DFT results

hybrid DFT (HSE06) predicts that CoMgGe in P4/nmm (under biaxial strain of +1.5% in the (001) plane, other dimensions fixed) has a density of electronic states g(E) within roughly 0.2 eV on either side of the Fermi level of 0.310 states/eV per atom, an E(ε) − E(0) of 5.375 meV atom⁻¹ and an average in-plane normal stress (+ tensile, − compressive) of 3.636 GPa.
DFT (PBEsol) gives ZrBaP2O8 in P-3m1 a formation energy per atom of -2.91 eV per atom.
r2SCAN+D3(BJ) gives In2Te5 in C2/m (uniaxial strain ∥ [010]: +2.25%) an E(ε) − E(0) of 2.619 meV atom⁻¹ and a longitudinal stress in uniaxial tension (+) or compression (−) of 1.066 GPa.
HSE06+D3 gives CdAt2 in R-3m (at 0.5 gigapascals) a change in cell volume of -3.509 %.
DFT (PBEsol) predicts that Sn2CaK2S4 in C2/m (+3.6% equibiaxial strain in (100)) (remark: without LO-TO splitting) has a highest phonon wavenumber at q = 0 (without LO–TO splitting) of 310 cm-1.
HSE12s gives Ta2ZrVGe2 in I4mm a calculated bandgap of 0.00 eV.
WC predicts that Zn4MgS3Te2 in I-4m2 has a calculated Eg (direct) of 1.246 eV.
TASK predicts that Na4Fr4TeSe3 in I4mm has a calculated bandgap of 4.07 eV.
DFT (PBEsol) predicts that Zn4S3Se in P-4m2 (at 16 GPa) has a lowest Γ-point phonon frequency excluding acoustic modes (imaginary reported as negative) of 41.31 cm-1, an orientationally averaged electronic relative permittivity εr,∞ of 6.425, an orientationally averaged refractive index in the long-wavelength limit of 2.535 and an optical anisotropy Δn (ne − no) of -0.004.
DFT (r2SCAN) predicts that LaAgTe in P4/nmm has an average volume per atom of 29.7 Å³ per atom.
r2SCAN+D3(BJ) predicts that Ga4SiGeSe2 in I-4 has a formation energy per atom of -0.32 eV per atom.
DFT (r2SCAN) gives SnPd in P6_3/mmc a mass density of 9.292 g/cm^3, an avg. NN distance rNN of 2.739 Å, an a-axis length of 4.091 Å, a c-axis lattice parameter of 5.553 Å and a mean bond length between the Pd site and its 6 nearest neighbours of 2.739 Å.
DFT (LDA) predicts that Cd2Mg5Se7 in R3m has an average volume per atom of 26.4 Å³ per atom.
HISS predicts that GaInCs2H4 in Amm2 has a calculated Eg (direct) of 1.704 eV.
DFT (PBEsol) predicts that Bi5Ga4In in I-4m2 (at the lattice parameters of InGa4Sb5) (remark: without LO-TO splitting) has a highest phonon wavenumber at q = 0 (without LO–TO splitting) of 209 cm-1.
MACE-MPA-0 (machine-learned potential) gives In3Ga2As4Sb in R3m (+2% biaxial strain in the (0001) plane, other dimensions held) (remark: without LO-TO splitting) a highest phonon wavenumber at q = 0 (without LO–TO splitting) of 225 cm-1.
DFT (PBEsol) gives Au2K6SeS3 in R3 a low-frequency dielectric constant of 6.9.
r2SCAN+SOC gives Hf2TiS3Se2Te in Cm (remark: doubtful: it includes the strain energy of another functional's geometry) an alloy formation enthalpy from the Cm parent compounds Hf3S3Se2Te and Ti3S3Se2Te of 25.92 meV atom⁻¹.
SCAN+rVV10 predicts that AuIr2Mg6 in P-3m1 has a calculated bandgap of 0.00 eV.
hybrid DFT (HSE06) gives MnCd2O3 in P6_3mc (remark: not the ground state) an average volume per atom of 15.4 Å³ per atom.
Experiment gives ZnS0.2Se0.8 (P63mc) a band gap of 2.84 eV (nanostructure, UV-vis absorption edge). r2SCANh predicts that Zn5SSe4 in R3m has a calculated Eg (direct) of 2.517 eV.
Experimentally, unstrained Pt3V (phase not stated) has an ordered moment of 1 μB (for V, 1.7 K, atomically ordered). hybrid DFT (HSE06) gives D022 Pt3V (uniaxial [110] strain of +1.5%, laterally clamped) a density of electronic states g(E) within roughly 0.2 eV on either side of the Fermi level of 0.606 states/eV per atom, a spin polarisation in the vicinity of the Fermi level of 54.53 %, a maximum site-projected spin moment of 1.946 μ_B, an E(ε) − E(0) of 4.095 meV atom⁻¹ and a longitudinal stress in uniaxial tension (+) or compression (−) of 5.541 GPa.
DD-RSH-CAM predicts that GaSeI in C2/m has a calculated bandgap of 2.41 eV.
r2SCAN+D3(BJ)-ATM predicts that Be3Hg2S3Te2 in R3m has an average volume per atom of 21.6 Å³ per atom.
hybrid DFT (HSE06) gives PtRu2Hf3 in P4/mmm (remark: without LO-TO splitting) a highest phonon wavenumber at q = 0 (without LO–TO splitting) of 202 cm-1.
DFT (r2SCAN) predicts that Al4Au4ZrHf3 in Imm2 (remark: doubtful: the cells may differ in a second way, such as a distortion that only some of them made, so their differences needn't come from the stated change) has a density of electronic states g(E) within roughly 0.4 eV on either side of the Fermi level of 0.493 states/eV per atom and a maximum zone-centre vibrational frequency of the computational cell of 349.7 cm-1.
PET-MAD-S 1.6 (machine-learned potential) predicts that SnCuMg2 in F-43m (remark: doubtful: the cell is unstable against strain in DFT) has a second-order elastic constant C11 of 37.59 GPa, a second-order elastic constant C12 of 64.44 GPa and a second-order elastic constant C44 of 0.01 GPa.
r2SCAN+D3(BJ) gives SnPtS2TeSe in C2/m (+1.2% uniaxial strain along [010]) a largest S–ligand distance in the first coordination shell of 2.631 Å and an average lateral strain of -0.556 %.
vdW-DF3-opt2 predicts that ZnAgCd in P-6m2 has an average volume per atom of 17.5 Å³ per atom.
MACE-MPA-0 (machine-learned potential) gives Y3GaN in Pm-3m (+0.8% uniaxial strain along [001]) an E(ε) − E(0) of 0.619 meV atom⁻¹ and a longitudinal stress in uniaxial tension (+) or compression (−) of 1.149 GPa.
SCAN gives Al8Ca3Ba in P3m1 (remark: doubtful: it includes the strain energy of another functional's geometry) a formation energy per atom of -0.28 eV per atom.
DFT (r2SCAN) predicts that PbSrNa2I6 in R3 has a hole effective mass mh* harmonically averaged over directions of 1.804 m0.